Simulation summary

Measurements on Mo (Im-3m) find a volume of 15.57 Å³/atom (diffraction). We ran DFT-PBEsol on Mo [P63/mmc] and found that its atomic volume is 16 Å3/atom. When cubic AlBiO3 (external pressure of 5 GPa) is calculated with AM05, the atomic volume is 10 Å3/atom. We ran MACE-MPA-0 (machine-learned potential) on FeGe2 [Fmmm] (external pressure of 10 GPa) and found that its atomic volume is 14 Å3/atom. We ran r2SCAN+rVV10 on SnPtS4 [P2/m] and found that its atomic volume is 21 Å3/atom. In the lab, Ag (Fm-3m) shows a volume of 16.87 Å³/atom (diffraction). When Ag [Fm-3m] is calculated with SevenNet-l3i5 (machine-learned potential), the atomic volume is 18 Å3/atom. We ran CHGNet 0.3.0 (machine-learned potential) on MgCr2Te4 [Fd-3m] (external pressure of 5 GPa) and found that its atomic volume is 26 Å3/atom. When Hf2V [P-6m2] is calculated with DFT-PBEsol, the atomic volume is 19 Å3/atom. We ran DFT-PBE on Ba3NbTi2O9 [P4/mmm] and found that its atomic volume is 13 Å3/atom. We ran DFT (LDA) on Ge9Si [R3m] and found that its atomic volume is 22 Å3/atom. We ran PET-OMat-S (machine-learned potential) on Fe4SeTe3 [P-6m2] and found that its atomic volume is 18 Å3/atom. We ran DFT (LDA) on ordered ZnSe0.5Te0.5 [P3m1] and found that its atomic volume is 24 Å3/atom. Measurements on Al2O3 (C2/m) find a volume of 9.37 Å³/atom (diffraction). We ran vdW-DF on theta-Al2O3 and found that its atomic volume is 10 Å3/atom. In the lab, KAs4O6Cl (P6/mmm) shows a volume of 17.68 Å³/atom (diffraction). When lucabindiite (KAs4O6Cl) is calculated with SevenNet-l3i5 (machine-learned potential), the atomic volume is 19 Å3/atom. When Co2IrSi6 [Immm] is calculated with MACE-MPA-0 (machine-learned potential), the atomic volume is 14 Å3/atom. When NbMo [Cmmm] is calculated with DFT (LDA), the atomic volume is 16 Å3/atom. We ran rVV10 on WMoO6 [P21/m] (-2% biaxial strain in the (001) plane) and found that its atomic volume is 13 Å3/atom.